Within r2SCAN+rVV10, triclinic GdCuMg$_2$(BF$_4$)$_8$ in P-1, no. 2 (remark: the magnetic order is undecided) is found to have a max. atomic moment of 6.76 Bohr magnetons, a saturation magnetization of 0.17 T and an energy by which FM order is favored over the best competing order of 0.0 meV per magnetic atom. Within DFT (r2SCAN), Sc5Zr3 in Amm2 (remark: the magnetic order is undecided) is found to have a max. atomic moment of 0.19 Bohr magnetons, a saturation magnetization of 0.10 T, an abs((N_↑ − N_↓)/(N_↑ + N_↓)) at E$_F$ of 16 % and an energy by which FM order is favored over the best competing order of 1 meV per magnetic atom. rhombohedral Y$_2$Ru$_3$Ga in R-3m, no. 166 was studied in DFT (r2SCAN) (remark: the magnetic order is undecided), where its max. atomic moment equals 0.85 Bohr magnetons, its saturation magnetization equals 0.22 T, its abs((N_↑ − N_↓)/(N_↑ + N_↓)) at E$_F$ equals 15 % and its energy by which FM order is favored over the best competing order equals 3 meV per magnetic atom. cubic NaIn$_2$O$_4$ in Fd-3m, no. 227 was studied in DFT (r2SCAN), where its max. atomic moment equals 0.25 Bohr magnetons, its saturation magnetization equals 0.12 T, its abs((N_↑ − N_↓)/(N_↑ + N_↓)) at E$_F$ equals 100 % and its energy by which FM order is favored over the best competing order equals 9 meV per magnetic atom. Co8Si in I4/mmm was studied in DFT (r2SCAN), where its max. atomic moment equals 1.86 Bohr magnetons, its saturation magnetization equals 1.66 T, its abs((N_↑ − N_↓)/(N_↑ + N_↓)) at E$_F$ equals 53 % and its energy by which FM order is favored over the best competing order equals 131 meV per magnetic atom. Within DFT (r2SCAN), triclinic Li$_{15}$MnPO$_7$ in P1, no. 1 is found to have a max. atomic moment of 3.77 Bohr magnetons, a saturation magnetization of 0.00 T and an energy by which FM order is favored over the best competing order of -23 meV per magnetic atom. Within r2SCANh, monoclinic Ba$_{24}$N$_7$HF$_{24}$ in Cm, no. 8 (remark: the magnetic order is undecided) is found to have a max. atomic moment of 0.05 Bohr magnetons and a saturation magnetization of 0.02 T. tetragonal Rb$_4$CrSe$_4$ in P4$_2$/nmc, no. 137 was studied in r2SCAN+rVV10 (remark: the magnetic order is undecided), where its max. atomic moment equals 2.04 Bohr magnetons, its saturation magnetization equals 0.07 T and its energy by which FM order is favored over the best competing order equals 1 meV per magnetic atom. triclinic Sr$_{16}$Co$_7$AuMo$_8$O$_{48}$ in P-1, no. 2 was studied in r2SCAN+U (remark: the magnetic order is undecided), where its max. atomic moment equals 2.62 Bohr magnetons, its saturation magnetization equals 0.09 T and its energy by which FM order is favored over the best competing order equals -12 meV per magnetic atom. orthorhombic Zr$_4$Co$_7$Ga in Amm2, no. 38 was studied in DFT (r2SCAN) (remark: the magnetic order is undecided), where its max. atomic moment equals 1.67 Bohr magnetons, its saturation magnetization equals 0.00 T, its abs((N_↑ − N_↓)/(N_↑ + N_↓)) at E$_F$ equals 0.00 % and its energy by which FM order is favored over the best competing order equals -2 meV per magnetic atom. trigonal CsBa$_6$TiRu$_4$O$_{18}$ in P-3m1, no. 164 was studied in r2SCAN+rVV10 (remark: the magnetic order is undecided), where its max. atomic moment equals 1.29 Bohr magnetons, its saturation magnetization equals 0.02 T, its abs((N_↑ − N_↓)/(N_↑ + N_↓)) at E$_F$ equals 100 % and its energy by which FM order is favored over the best competing order equals -35 meV per magnetic atom. Within DFT (r2SCAN), tetragonal Mn$_2$CoGe in P4/nmm, no. 129 (remark: the magnetic order is undecided) is found to have a max. atomic moment of 3.51 Bohr magnetons, a saturation magnetization of 0.43 T and an abs((N_↑ − N_↓)/(N_↑ + N_↓)) at E$_F$ of 39 %. In experiments on Mn2CoGe (F-43m), the saturation moment per atom is 0.7475 μB (polycrystal, 5 K, SQUID). Within r2SCAN+U, monoclinic Zn$_5$Ni$_{24}$CrO$_{30}$ in C2/m, no. 12 is found to have a max. atomic moment of 3.05 Bohr magnetons, a saturation magnetization of 0.08 T and an energy by which FM order is favored over the best competing order of -82.9 meV per magnetic atom. trigonal Mn$_3$Ru$_6$Sn$_2$Sb in P-3m1, no. 164 was studied in DFT (r2SCAN), where its max. atomic moment equals 3.72 Bohr magnetons, its saturation magnetization equals 0.00 T, its abs((N_↑ − N_↓)/(N_↑ + N_↓)) at E$_F$ equals 0.00 % and its energy by which FM order is favored over the best competing order equals -99 meV per magnetic atom. orthorhombic Cr$_5$Si$_2$B$_6$ in Amm2, no. 38 was studied in DFT (r2SCAN), where its max. atomic moment equals 1.36 Bohr magnetons, its saturation magnetization equals 0.00 T, its abs((N_↑ − N_↓)/(N_↑ + N_↓)) at E$_F$ equals 0.00 % and its energy by which FM order is favored over the best competing order equals -8 meV per magnetic atom. Ni2Cu in Pmmn was studied in DFT (r2SCAN) (remark: the magnetic order is undecided), where its max. atomic moment equals 0.79 Bohr magnetons, its saturation magnetization equals 0.00 T, its abs((N_↑ − N_↓)/(N_↑ + N_↓)) at E$_F$ equals 0.00 % and its energy by which FM order is favored over the best competing order equals -3 meV per magnetic atom. trigonal Ba$_2$Sc$_8$Mg$_7$Zr$_{16}$C$_{19}$ in P3m1, no. 156 was studied in DFT (r2SCAN) (remark: the magnetic order is undecided), where its max. atomic moment equals 0.07 Bohr magnetons, its saturation magnetization equals 0.01 T and its abs((N_↑ − N_↓)/(N_↑ + N_↓)) at E$_F$ equals 4 %. Within DFT (r2SCAN), UCu5 in F-43m is found to have a max. atomic moment of 2.19 Bohr magnetons, a saturation magnetization of 0.00 T, an abs((N_↑ − N_↓)/(N_↑ + N_↓)) at E$_F$ of 0.00 % and an energy by which FM order is favored over the best competing order of -58 meV per magnetic atom. In the lab, it shows an ordered moment of 0.9 μB (for U, 4.2 K, neutron powder diffraction). Within r2SCAN+rVV10, tetragonal Sr$_2$CoBON in P4/nmm, no. 129 (remark: the magnetic order is undecided) is found to have a max. atomic moment of 1.40 Bohr magnetons, a saturation magnetization of 0.13 T, an abs((N_↑ − N_↓)/(N_↑ + N_↓)) at E$_F$ of 100 % and an energy by which FM order is favored over the best competing order of -0.1 meV per magnetic atom. LiLa7Ni8O16(O2)8 in P1 was studied in r2SCAN+U (remark: the magnetic order is undecided), where its max. atomic moment equals 0.92 Bohr magnetons, its saturation magnetization equals 0.00 T and its energy by which FM order is favored over the best competing order equals -2 meV per magnetic atom. Within r2SCAN+rVV10, monoclinic In$_2$Zr$_5$Te$_8$ in C2/m, no. 12 is found to have a max. atomic moment of 0.99 Bohr magnetons, a saturation magnetization of 0.00 T, an abs((N_↑ − N_↓)/(N_↑ + N_↓)) at E$_F$ of 0.00 % and an energy by which FM order is favored over the best competing order of -41 meV per magnetic atom. triclinic Ga$_{24}$NbB$_7$N$_{32}$ in P1, no. 1 was studied in hybrid DFT (HSE06) (remark: the magnetic order is undecided), where its max. atomic moment equals 0.80 Bohr magnetons and its saturation magnetization equals 0.03 T. Mn2Ga5 in P4/mbm was studied in DFT (r2SCAN) (remark: the magnetic order is undecided), where its max. atomic moment equals 2.87 Bohr magnetons, its saturation magnetization equals 0.58 T, its abs((N_↑ − N_↓)/(N_↑ + N_↓)) at E$_F$ equals 27 % and its energy by which FM order is favored over the best competing order equals 1 meV per magnetic atom. Measurements on Mn2Ga5 (P4/mbm) find an ordered moment of 1.777 μB (for Mn, neutron diffraction) and a saturation moment per atom of 0.3871 μB (magnetisation measurement). Within DFT (r2SCAN), CaIrO3 in Pbam (remark: the magnetic order is undecided) is found to have a max. atomic moment of 0.16 Bohr magnetons, a saturation magnetization of 0.01 T, an abs((N_↑ − N_↓)/(N_↑ + N_↓)) at E$_F$ of 1 % and an energy by which FM order is favored over the best competing order of 0.0 meV per magnetic atom. In experiments on CaIrO3 (Cmcm), the saturation moment per atom is 0.008 μB (polycrystal, 5 K, SQUID magnetometry).